Within DFT (PBE), Ag2CuClBr2 [P3m1] is found to have a mean atomic volume of 22.1 A^3/atom.
When FePO4 (P3121) is measured, the volume is 13.73 Å³/atom (diffraction). FePO4 [P6422] was studied in DFT (r2SCAN) (remark: not the ground state), where its mean atomic volume equals 15.9 A^3/atom.
Pt6Ge2Si [P-6] (-2.4% isotropic strain within the (11-20) plane) was studied in DFT (r2SCAN), where its mean atomic volume equals 15.2 A^3/atom.
Within DFT (PBEsol), Li3Co2VO6 [C2/m] is found to have a mean atomic volume of 8.2 A^3/atom.
Within SevenNet-l3i5 (machine-learned potential), ScBi2AlO6 [R3] (+3% biaxial strain in the (0001) plane) is found to have a mean atomic volume of 13.3 A^3/atom.
ReNiP [Pnma] was studied in DFT (PBE), where its mean atomic volume equals 12.2 A^3/atom.
Pt2Pd2GeSi3 [Pm] (-1.6% biaxial strain in the (001) plane) was studied in PET-MAD-S 1.6 (machine-learned potential), where its mean atomic volume equals 15.0 A^3/atom.
Within PET-OMat-S+D3(BJ) (machine-learned potential), AlB7N8 [P-6m2] (under 1.5 GPa pressure) is found to have a mean atomic volume of 9.6 A^3/atom.
Rb2PbCdCl6 [P4/mmm] was studied in DFT (PBEsol), where its mean atomic volume equals 31.6 A^3/atom.
Tb4Fe7Ge6 [Im-3m] was studied in DFT (PBE), where its mean atomic volume equals 16.5 A^3/atom.
Within PBE+D4, ordered CdS0.5Se0.5 [P3m1] (under 1 GPa pressure) is found to have a mean atomic volume of 26.5 A^3/atom.
ordered GeS1.25Te0.25Se0.5 [Cm] was studied in PET-MAD-S 1.6 (machine-learned potential), where its mean atomic volume equals 21.5 A^3/atom.